Simulation summary

r2SCAN run on BaIrAl₂In₂ (Pmc2₁, no. 26) finished: volume = 24 Å³ per atom
PBEsol run on MgNb₂Ir₂ (P4/mbm, no. 127) finished: volume = 17 Å³ per atom
PBEsol run on Zr₃NbAl₂C₂ (P3m1, no. 156) finished: volume = 16 Å³ per atom
PBEsol run on MgY₂ (Cmcm, no. 63) finished: volume = 28 Å³ per atom
PBEsol run on V₂W (P3̄m1, no. 164) finished: volume = 14 Å³ per atom
r2SCAN run on ordered Sn₀.₅Ge₀.₅C (P4̄m2, no. 115) finished: volume = 14 Å³ per atom
vdW-DF3-opt2 run on Nb₈Ni₃Pt (I4mm, no. 107) finished: volume = 16 Å³ per atom
r2SCAN run on Ba₂AuAs (Immm, no. 71) finished: volume = 32 Å³ per atom
PET-OMat-S (machine-learned potential) run on HfNi₂Si₂ (I4/mmm, no. 139) finished: volume = 14 Å³ per atom
r2SCAN run on 4H-SiC (P6₃mc, no. 186) finished: volume = 10 Å³ per atom [observed: SiC (24-layer polytype, R3m): volume 10.37 Å³/atom (diffraction)]
HSE06 run on Sr₂PdAg₃Ga₄ (P4̄m2, no. 115) finished: volume = 22 Å³ per atom
PBEsol run on Cr₃FeCo₈ (Cm, no. 8) finished: volume = 10 Å³ per atom
r2SCAN run on CuAgNb₂O₆ (P2₁, no. 4) finished: volume = 12 Å³ per atom
PBEsol run on CaNiSi2 (P63/mmc) finished: volume = 17 Å³ per atom
r2SCAN+D3(BJ) run on HfSnPtSe₆ (R3, no. 146) finished: volume = 25 Å³ per atom
EAM (force field) run on FePd₄Co₃Pt (Cm, no. 8) finished: volume = 13 Å³ per atom
HSE12s run on Ag10Zn2AsP (I4/mmm) finished: volume = 18 Å³ per atom
PET-OMat-S (machine-learned potential) run on IrCo (Pnma, no. 62) finished: volume = 13 Å³ per atom
SevenNet-0 (machine-learned potential) run on NpIrSn (P6̄2m, no. 189) finished: volume = 21 Å³ per atom
PBEsol run on InSn2Se4 (I-42d) finished: volume = 28 Å³ per atom
PBEsol run on Ag₂PdCoF₆ (P1̄, no. 2) finished: volume = 13 Å³ per atom
GFN1-xTB (tight binding) run on ordered Ga₀.₄Al₀.₆P (Cm, no. 8) finished: volume = 22 Å³ per atom
LDA run on gamma-H₄NI finished: volume = 12 Å³ per atom
MACE-MPA-0 (machine-learned potential) run on CaPdP (Pmc2₁, no. 26) finished: volume = 20 Å³ per atom
PBEsol run on Mg₂Cd₄S₄TeSe (Cm, no. 8) finished: volume = 26 Å³ per atom
r2SCAN run on CuCoS₂ (R3̄m, no. 166) finished: volume = 16 Å³ per atom
SevenNet-0 (machine-learned potential) run on Zr₂HfMoC₄ (P2/m, no. 10) finished: volume = 12 Å³ per atom
PBEsol run on AlIn₃Ga₂Te₆ (Cm, no. 8) finished: volume = 27 Å³ per atom
LDA+U run on SrSiV₂O₈ (P3̄, no. 147) finished: volume = 12 Å³ per atom
r2SCAN run on InGa₃N₂As₂ (Cm, no. 8) finished: volume = 18 Å³ per atom
r2SCAN run on Mn₃Fe (P6₃/mmc, no. 194) finished: volume = 10 Å³ per atom
MACE-MPA-0 (machine-learned potential) run on Cu₄ZnHgSn₂Se₄Te₄ (Amm2, no. 38) finished: volume = 28 Å³ per atom